Computed values

- K2NiF4-type Rb2MnF4: GGA-PBE largest spin moment on one atom 4.499 μB
- ordered In0.5Al0.5O (space group P4/mmm, no. 123): MACE-MPA-0 (machine-learned potential) (remark: doubtful: it includes the strain energy of another functional's geometry) formation energy -1.63 eV/atom
- InS (space group C2/m, no. 12), (010) in-plane biaxial strain of +3%, no out-of-plane cell relaxation: HSE calculated smallest direct gap 1.716 eV; vs experimental value: unstrained InS (β, orthorhombic): smallest direct gap = 2.58 eV
- cassiterite (SnO2), at 5 GPa: PBE0 calculated smallest direct gap 3.726 eV; vs experimental value: SnO2 (P42/mnm): band gap = 3.7 eV (n-type)
- Pb3CdTe4 (space group Imma), -0.8% biaxial strain in the (100) plane: r²SCAN lattice constant a 6.489 Å, lattice constant b 6.440 Å, lattice constant c 25.17 Å, density 7.859 g/cm³, mean distance to the nearest neighbour 3.073 Å, shortest distance from Pb to its first shell of neighbours 3.120 Å
- K2PtH4 (space group I4/mmm), -1.6% uniaxial strain along [100]: GGA-PBE volume 18.7 Å³/atom
- NiO (space group P4/nmm): DFT-LDA volume 9.5 Å³/atom; vs experimental value: NiO (Fm-3m): volume = 9.12 Å³/atom (diffraction)
- ordered Zr0.5Hf0.5Si (space group P21/m, no. 11), in the ZrTiSi2 lattice: BLYP density of states within about 0.2 eV of the Fermi level 0.229 states/eV per atom
- Ti7C3N4 (space group I4mm), +1% biaxial strain in the (001) plane: PET-OMat-S (machine-learned potential) energy relative to the unstrained cell 3.353 meV/atom, mean in-plane stress, positive in tension 5.312 GPa
- phi-AgIn2, +0.8% (001) biaxial strain: PET-OMAD-S (machine-learned potential) energy relative to the unstrained cell 0.675 meV/atom, mean in-plane stress, positive in tension 0.621 GPa
- Al4GeO8 (space group C2/m, no. 12): GGA-PBEsol calculated band gap 3.88 eV
- GaAl6P7 (space group R3m): r²SCAN formation energy -0.72 eV/atom